1. CuCd(SeO3)2 [No. 14]: DFT-PBEsol ΔE_f -0.9 eV atom⁻¹
2. wakefieldite (yttrium vanadate): hybrid DFT (HSE06) ΔE_f -3.2 eV atom⁻¹
3. cubic calcium difluoride: r²SCANh (remark: without LO-TO splitting) top zone-centre optical mode 330 cm^-1 [measured: highest zone-centre phonon = 320 cm⁻¹ (fluorite, Raman spectroscopy)]
4. L12 Pd3Sn [No. 221]: DFT (LDA) volume per atom 15 Å³ per atom [measured: volume = 15.61 Å³/atom (diffraction)]
5. Ca3Cr2Si3O12 [No. 230]: DFT-PBE volume per atom 11 Å³ per atom [measured: volume = 10.79 Å³/atom (diffraction)]
6. thortveitite-type dimanganese diphosphate: PBE0 (remark: in its own antiferromagnetic order) magnetization M 0.0 μB/atom
7. AlO(OH) [Pmn21]: rev-vdW-DF2 G_iso 141 GPa, Young's modulus (isotropic average) 330 GPa, aggregate Poisson's ratio 0.170, stiffness matrix element C11 406 GPa, stiffness matrix element C12 70.8 GPa, stiffness matrix element C13 93.4 GPa [measured: shear modulus = 145.2 GPa (single crystal, Brillouin scattering)]
8. TlHgCl3 [No. 62]: revPBE (remark: it relaxed far from the starting structure) computed direct band gap 3.01 eV [measured: band gap = 2.74 eV (single crystal, 292 K, optical absorption edge)]
9. cubic barium metastannate [No. 221]: HSE06+D3 computed E_g 3.0 eV [measured: band gap = 3.0 eV]
10. B2 TiNi [Pm-3m]: PET-OMATPES (a learned potential that was trained on r²SCAN), at its own relaxed structure and not DFT's volume per atom 13 Å³ per atom [measured: TiNi (P21/m): volume = 13.64 Å³/atom (diffraction)]
11. Aurivillius-phase strontium bismuth niobium oxide [No. 36]: BEEF-vdW volume per atom 15 Å³ per atom [measured: volume = 13.53 Å³/atom (diffraction)]
12. antifluorite dirubidium sulfide [No. 225]: PBE+D3 lattice parameter a 7.708 Å [measured: a = 7.665 Å (fluorite or antifluorite type)]
13. chalcopyrite cadmium germanium diphosphide [No. 122]: AM05 ΔE_f -0.1 eV atom⁻¹ [measured: formation enthalpy = -97.2 kJ/mol, or -0.252 eV/atom]
14. Li2Pd3B [No. 212]: AM05 volume per atom 13 Å³ per atom [measured: volume = 12.83 Å³/atom (diffraction)]
15. σ-Ta2Al [P42/mnm]: MACE-MPA-0 (a learned potential that was trained on PBE), at its own relaxed structure and not DFT's ΔE_f -0.2 eV atom⁻¹ [measured: formation enthalpy = -34.2 kJ/mol (298 K, Knudsen effusion mass spectrometry)]
16. diamond-cubic germanium [No. 227]: PBE+D3 lattice parameter a 5.700 Å [measured: a = 5.658 Å (cubic)]